* GeSi9 (space group No. 82): GGA-PBEsol calculated smallest direct gap 1.168 eV
* GeSi5N8 (space group I-4), at 8 GPa: PBE0@PBE calculated bandgap 6.05 eV
* W2S3Se, two-dimensional crystal: HSE calculated bandgap 2.26 eV
* Co3InN (space group Pm-3m): GGA-PBEsol net magnetic moment μ 0.53 μB per atom
* cubic perovskite PbSnO3 (space group Pm-3m), at 9 GPa: GGA-PBEsol atomic volume 12.9 Å^3/atom; vs measured: PbSnO3 (Fd-3m) at ambient pressure: volume 15.39 Å³/atom (diffraction)
* Zr4WC5 (space group No. 166): LAK average DOS within approximately ±0.2 eV of the Fermi level 0.202 states/eV per atom
* MoSeTe (space group No. 187), (0001) biaxial strain, ε = -2.25%: GW (G0W0 from PBE) calculated bandgap 0.84 eV
* KScHf2O6 (space group No. 38), pressurized to 10 GPa: r²SCAN atomic volume 12.9 Å^3/atom